Q: What does PBEsol give for In<sub>2</sub>OSiTi<sub>4</sub> [P-3m1]?
A: The volumetric mass density is 5.990 g/cc, the mean nearest-neighbour distance is 2.442 Å, the cell parameter a is 3.228 Å, the lattice constant c is 14.29 Å and the average of the 6 shortest interatomic distances from the Si site is 2.428 Å.

Task: estimate the PBEsol result for Hf<sub>2</sub>KO<sub>6</sub>Sb [I-42m].
Answer: volumetric mass density 7.803 g/cc, mean nearest-neighbour distance 2.162 Å, cell parameter a 5.621 Å, lattice constant c 8.269 Å and average of the 8 shortest interatomic distances from the K site 2.772 Å

Q: What does PBEsol give for Fe<sub>2</sub>LaP<sub>2</sub> [I4/mmm]?
A: The volumetric mass density is 6.788 g/cc, the mean nearest-neighbour distance is 2.367 Å, the cell parameter a is 3.785 Å, the lattice constant c is 10.67 Å and the average of the 22 shortest interatomic distances from the La site is 3.350 Å.
In experiments on it, a = 3.838, c = 11.006 Å (295 K).

Q: What does PBE+D3(BJ) give for TiWS3Te [P3m1]?
A: The volumetric mass density is 6.551 g/cc, the mean nearest-neighbour distance is 2.470 Å, the cell parameter a is 3.243 Å, the lattice constant c is 12.67 Å and the average of the 6 shortest interatomic distances from the W site is 2.427 Å.